Calculated properties

## monoclinic UFeGe (P21/m, no. 11)
HSE06 results
computed band gap: 0.00 eV
experiment: band gap = 0 eV (a metal, no gap)

## C11H9NO2Se (P-1, no. 2)
HSE06 results
computed band gap: 4.85 eV

## C15H15NO6S (P-1, no. 2)
HSE06 results
computed band gap: 3.41 eV

## CaAg8Bi3 (P3m1, no. 156)
r2SCAN results
computed band gap: 0.00 eV

## Eu4PdPt3 (Pmm2, no. 25)
r2SCAN results
computed band gap: 0.00 eV

## Ba2CrSnO6 (I4/mmm, no. 139)
HSE06 results
computed band gap: 2.15 eV

## RbNaMoO4 (P21/m)
HSE06 results
computed band gap: 6.03 eV

## K2ClF6 (C2/m, no. 12)
HSE06 results
computed band gap: 1.92 eV